* delafossite CuGaO₂: MACE-MPA-0+D3(BJ) (machine-learned potential) atomic volume 11.2 Å3/atom; vs measured: volume = 11.32 Å³/atom (diffraction)
* LaMnAu₂ in P4/mmm, #123: LDA (VWN) density of states within about 0.2 eV of the Fermi energy 0.678 states/eV per atom, average Fermi velocity 4.255 10⁵ m/s, spin polarization near EF -25.57 %, highest spin moment of any atom 3.794 μB